compound, symmetry, system, theory, remark, result, experiment
Mo3 Nb2 Ta1, "Amm2, No. 38", "(010)-oriented surface, 6.4 Å film", r2SCAN, -, work function 3.7 eV, -
Mo1 Nb1 P3 Ta1, "Cm, No. 8", "neutral Mo on the Ta site, 36-atom cell", r2SCAN, -, mean outward shift of the defect site's first shell of neighbours -0.024 Å; largest shift of a host atom 0.035 Å, -
Al4 Ni2 Ti1 Zn1, "C2/m, No. 12", "substitutional Hf on the Ti site, 1 in 4", PBEsol, -, lattice constant a 5.545 Å; lattice constant b 5.545 Å; lattice constant c 7.610 Å; mean distance from the doped site to its 12 nearest neighbours 2.824 Å; change in volume per atom 1.288 %, -
C5 Ti8, "R-3m, No. 166", "substitutional Mn on the Ti site (3-fold site), 1 in 16", HSE06, doubtful: it includes the strain energy of another functional's geometry, substitution energy 1.7 eV, -
Sn4PtS9Se, Cm, "sheet, 2 layers", r²SCAN+D3(BJ)+SOC, doubtful, ionization energy 6.8 eV, -
Ag1 Cu1 In1 Sc1, "F-43m, No. 216", -, r²SCAN+D3(BJ), -, density of states within about 0.2 eV of the Fermi level 0.353 states/eV per atom; mean Fermi velocity 6.300 10⁵ m/s, -
Hf2Zn3Ga, Fmmm, "Mg substituting for Zn (site 2 of 2), 1 in 18", r2SCAN, -, density of states within about 0.4 eV of the Fermi level 0.406 states/eV per atom, -
N1 Si3 Zr5, "P-31m, No. 162", -, r²SCAN+SOC, -, density of states within about 0.4 eV of the Fermi level 0.412 states/eV per atom, -
Ca1 H1 Sb1 Zn1, "R-3m, No. 166", -, HISS+SOC, -, calculated band gap 1.2 eV, -
Al3 Fe2 Si1, "Fd-3m, No. 227", "substitutional Tl on the Al site, 1 in 12", HSE06, -, substitution energy 2.3 eV, -
Mo3 Re1 S4 Se4, "P3m1, No. 156", -, GFN1-xTB (tight binding), doubtful: it relaxed to a cell whose proportions differ from the given one's by over 8%, density of states within about 0.4 eV of the Fermi level 0.371 states/eV per atom, -
B2 Cu1 O5 Ra1, "C2, No. 5", "substitutional Cr on the Cu site, 1 in 6", PBEsol, doubtful: the cell isn't fully relaxed, net spin moment of the cell 7.454 μB; largest spin moment on one atom 2.520 μB, -
Mn1 Ni4 Pd1, "F-43m, No. 216", "neutral Ni on the Pd site, 24-atom cell", PBEsol, -, density of states within about 0.4 eV of the Fermi level 1.506 states/eV per atom; spin polarisation near the Fermi level -26.19 %; net spin moment of the cell 21.88 μB; largest spin moment on one atom 3.677 μB, -
Br1 Cl2 Rb1, "R-3m, No. 166", "neutral missing Rb atom, 48-atom cell", AM05, -, calculated widest gap near the Fermi level 2.287 eV; calculated gap between filled and empty levels 0.000 eV, -
Mo1 Pd1 Ta2, "P4/mmm, No. 123", -, PBEsol, -, volume 16 Å³/atom, -
zinc-blende gallium nitride, "F-43m, No. 216", -, PBEsol, -, volume 11 Å³/atom, GaN (P63mc): volume = 11.52 Å³/atom (diffraction)
Mg4 Ni1 Rh1, "P4/mmm, No. 123", "(110)-oriented surface, 4.4 Å film", TM, doubtful: it includes the strain energy of another functional's geometry, surface energy 1.4 J/m2, -
Ca1 Pt4 Sn2 Y1, "P-6m2, No. 187", "substitutional Ag on the Pt site (next to 3 Ca, 4 Pt, 3 Sn and 1 Y), 1 in 16", AM05, doubtful: it includes the strain energy of another functional's geometry, substitution energy 0.8 eV, -
Sn1 Ta1, "P2_13, No. 198", "(001)-oriented surface, 10.8 Å film", r²SCAN+SOC, -, density of states within about 0.2 eV of the Fermi level 0.447 states/eV per atom, -
Cu1 La1 Pd1 Y1, "F-43m, No. 216", "(110)-oriented surface, 7.5 Å film", r2SCAN, -, surface energy 0.9 J/m2, -
MgCd2Hg2Te5, Imm2, "(010) surface, 4.6 Å film", PBEsol, -, surface energy 0.2 J/m2, -
Cd6 S2 Se1 Te3, "Cm, No. 8", -, r2SCAN, -, density 5.420 g/cm³; mean distance to the nearest neighbour 2.646 Å; lattice constant a 16.40 Å; lattice constant b 4.433 Å; lattice constant c 10.50 Å; β of the conventional cell 105.6 °, -
Mg1 Rh1 Sc1 Zn1, "F-43m, No. 216", "(110)-oriented surface, 9.0 Å film", r2SCAN, -, work function 3.5 eV, -
Ag1 As2 Na5, "C2/m, No. 12", -, PBEsol, -, median energy of the optical transitions 2.834 eV, -